α-(O2)AuF6: theory against experiment

### Volume
| source | value | notes |
|---|---|---|
| rev-vdW-DF2 | 12.97 Å³/atom | calculated |
| optB88-vdW | 12.54 Å³/atom | calculated |
| r2SCAN+rVV10 | 12.58 Å³/atom | calculated |
| r2SCAN+D3(BJ)-ATM | 13.15 Å³/atom | calculated |
| vdW-DF-C09 | 12.52 Å³/atom | calculated |
| rVV10 | 13.22 Å³/atom | calculated |
| HSE06+D3(BJ) | 13.88 Å³/atom | calculated |
| r2SCAN+D3(BJ) | 12.52 Å³/atom | calculated |
| expt. | 13.27 Å³/atom | diffraction |
| expt. | 13.06 Å³/atom | diffraction |